First-principles data

| Formula | Symmetry | System | observed | Functional | Remark | Result |
|---|---|---|---|---|---|---|
| B2AsSb | R3m | +1.5% [0001] uniaxial strain, lateral dimensions fixed | - | PBEsol | - | direction-averaged hole mass m_h (harmonic mean) 0.225 m_0; E_strain 3.085 meV atom⁻¹; uniaxial stress (+ tensile, − compressive) 4.152 GPa |
| fluorite-type NbH2 | Fm-3m | +1.2% uniaxial strain parallel to [001] | - | RPBE | - | electronic density of states near the Fermi level (within about 0.2 eV) 0.329 states/eV per atom; mean Fermi velocity ⟨v_F⟩ 5.452 10⁵ m/s; Drude ħω_p (rms average over x, y and z) 5.995 eV; intraband plasma energy for polarisation parallel to the basal plane 5.911 eV; ħω_p,c 6.162 eV; mean ρ_0 × λ over crystal directions 8.073 10⁻¹⁶ Ω m² |
| TiSnS4 | I-4 | - | - | PBEsol | - | direction-averaged hole mass m_h (harmonic mean) 0.773 m_0; G_VRH 9.98 GPa; E_Hill 24.57 GPa; elastic constant C11 22.91 GPa; elastic constant C12 4.09 GPa |
| HfIr3 | Pm-3m | - | - | PBEsol | - | electronic density of states near the Fermi level (within about 0.2 eV) 0.680 states/eV per atom; mean Fermi velocity ⟨v_F⟩ 5.067 10⁵ m/s; Drude ħω_p (rms average over x, y and z) 6.088 eV; mean ρ_0 × λ over crystal directions 7.699 10⁻¹⁶ Ω m² |
| zinc-blende GaSb | - | - | a = 6.1 Å (zincblende, 298 K), density = 5.61 g/cm³ (300 K) | PBEsol | - | cell parameter a 6.108 angstrom; ρ 5.581 g/cm3; average nearest-neighbor distance 2.645 angstrom; d_min(Ga–first shell) 2.645 angstrom; longest Ga bond length in the first coordination shell 2.645 angstrom |
| B2NP | P-4m2 | -1% uniaxial strain parallel to [001] | - | GW (G0W0 from PBEsol) | - | computed minimum direct band gap 1.272 eV |
| anatase (TiO2) | - | at p = 7.5 GPa | TiO2 (anatase, I41/amd) at ambient pressure: bulk modulus = 183 GPa | PET-OMAD-S (machine-learned potential) | - | bulk modulus B_0 197 GPa |
| Be | P6_3/mmc | - | resistivity = 3.12 μΩ cm (hexagonal, single crystal, in the basal plane, 273 K) | r2SCAN | doubtful | phonon-limited in-plane resistivity ρ_ab at room temperature 2.828 μΩ-cm |
| MgAgAs-type ScAuSn | - | - | volume = 22.04 Å³/atom (diffraction) | rSCAN | - | volume 22.6 Å³ per atom |
| WVN2 | P-6m2 | - | - | PBEsol | - | volume 9.3 Å³ per atom |
| TaWNbRu | F-43m | - | - | PBEsol | - | θ_D from elastic constants 379.6 K |
| L21 ZrCu2Al | - | - | - | r2SCAN | - | elastic constant C44 70.39 GPa; Poisson's ratio ν_H in the Hill approximation 0.329; longitudinal sound velocity v_l (polycrystalline) 5.586 km/s; v_t (polycrystal) 2.819 km/s; θ_D from elastic constants 382.2 K |
| α-CuGaO2 | - | - | - | PBEsol | doubtful | c-axis lattice thermal conductivity at room temperature 41.44 W/m·K |
| B2 CoAl | - | at p = 3 GPa | CoAl (Pm-3m) at ambient pressure: Young's modulus = 300 GPa | PET-OMAD-S (machine-learned potential) | - | G_VRH 120.4 GPa; E_Hill 299.0 GPa; elastic constant C11 305.7 GPa; elastic constant C12 136.8 GPa; elastic constant C44 152.7 GPa; Poisson's ratio ν_H in the Hill approximation 0.242 |
| rock-salt NaCl | - | at p = 6 GPa | NaCl (Fm-3m) at ambient pressure: optical gap = 7.9 eV (lowest absorption peak) | HSE06@PBE | - | computed band gap 7.24 eV |
| HfNbB2 | R-3m | - | - | PBEsol | - | bulk modulus B_0 212 GPa |
| hcp Mg | - | - | - | PBE+D3 | - | electronic density of states near the Fermi level (within about 0.2 eV) 0.420 states/eV per atom; Drude ħω_p (rms average over x, y and z) 7.704 eV; intraband plasma energy for polarisation parallel to the basal plane 7.526 eV; ħω_p,c 8.048 eV; mean ρ_0 × λ over crystal directions 9.542 10⁻¹⁶ Ω m²; resistivity–mean free path product in the basal plane 9.840 10⁻¹⁶ Ω m² |
| rock-salt ScSb | Fm-3m | +1% biaxial strain in the (110) plane | unstrained ScSb (Fm-3m): volume = 25.14 Å³/atom (diffraction) | PBE | - | volume 25.7 Å³ per atom |
| PtRuAgAl | F-43m | - | - | PBE | - | volume 15.2 Å³ per atom |
| LuS | Fm-3m | using the LaS cell parameters | - | r2SCAN | - | elastic constant C44 3.24 GPa; Drude ħω_p (rms average over x, y and z) 5.822 eV; mean ρ_0 × λ over crystal directions 11.13 10⁻¹⁶ Ω m²; Poisson's ratio ν_H in the Hill approximation 0.355; longitudinal sound velocity v_l (polycrystalline) 1.935 km/s; v_t (polycrystal) 0.916 km/s |
| CdZn2SSe2 | I-4m2 | - | - | LAK | - | computed band gap 2.12 eV |
| AlB2-type NbB2 | - | at p = 2 GPa | - | PBEsol | - | ΔV/V_0 -0.651 % |
| CaAl2Si2-type BaCd2As2 | P-3m1 | - | thermal conductivity = 2.8 W/(m K) (polycrystal, 300 K, less the electrons' part), thermal conductivity = 2.83 W/(m K) (polycrystal, 295 K, laser flash) | PBEsol | - | lowest zone-centre optic mode frequency (negative when imaginary) 54.85 cm⁻¹; average lattice thermal conductivity at room temperature 3.272 W/m·K; phonon thermal conductivity perpendicular to the c-axis at room temperature 3.728 W/m·K; c-axis lattice thermal conductivity at room temperature 2.362 W/m·K; mean phonon thermal conductivity κ_ph at room temperature, excluding phonon-isotope scattering 3.302 W/m·K |
| Zr3HfN4 | Cmmm | using the Zr3TiN4 cell parameters | - | PBEsol | - | EPC constant λ 0.636; electron mean free path (EMFP) at room temperature 6.854 nm |